Calculations on V₂Nb₃N₅ (R-3m, rhombohedral) with DFT-PBE yield an atomic volume of 10.0 Å³/atom.
With SevenNet-l3i5 (machine-learned potential), we obtain for RuBiO₃ (R3m, rhombohedral) an atomic volume of 13.6 Å³/atom.
Calculations on CdRuPBi (R3m) with DFT-PBE yield an atomic volume of 22.1 Å³/atom.
With r²SCAN+D3(BJ), we obtain for CaHg2SnO5 (P3m1) an atomic volume of 13.2 Å³/atom.
With PET-MAD-S 1.6 (machine-learned potential), we obtain for In₅GaN₆ (P3m1, trigonal) (-1.5% (11-20) biaxial strain) an atomic volume of 14.6 Å³/atom.
With DFT-PBEsol, we obtain for TaNb3N4 (P-6m2) an atomic volume of 10.4 Å³/atom.
Calculations on ReMoO6 (P4212) (-2% biaxial strain in the (100) plane) with PET-OMat-S (machine-learned potential) yield an atomic volume of 13.5 Å³/atom.
Calculations on Si₃Sb₄ (Fd-3m, cubic) with MS2 yield an atomic volume of 25.4 Å³/atom.
Calculations on CoMnF₄ (Cmm2, orthorhombic) with MACE-MPA-0 (machine-learned potential) yield an atomic volume of 13.3 Å³/atom.
Calculations on PtRu₃ (Pmm2, orthorhombic) with LAK yield an atomic volume of 14.5 Å³/atom.
With DFT-PBE, we obtain for BaHfInSi2 (Cmmm) (at 0.5 GPa) an atomic volume of 24.3 Å³/atom.
Calculations on HfSeTe (P-6m2) (-1% biaxial strain in the (0001) plane) with DFT (LDA) yield an atomic volume of 25.3 Å³/atom.
With SevenNet-l3i5 (machine-learned potential), we obtain for ordered In₀.₂₅Ga₀.₇₅N (P3m1, trigonal) an atomic volume of 12.8 Å³/atom.
Calculations on Li (Im-3m) with DFT-PBEsol yield an atomic volume of 20.3 Å³/atom. Experiment gives it a volume of 21.05 Å³/atom (20 K, diffraction).
With PET-OMat-S (machine-learned potential), we obtain for CuNiCo (P3m1, trigonal) (+1.5% (10-10) biaxial strain) an atomic volume of 11.3 Å³/atom.
With RPBE, we obtain for AlGaCO (P3m1, trigonal) (P = 10 GPa) an atomic volume of 11.8 Å³/atom.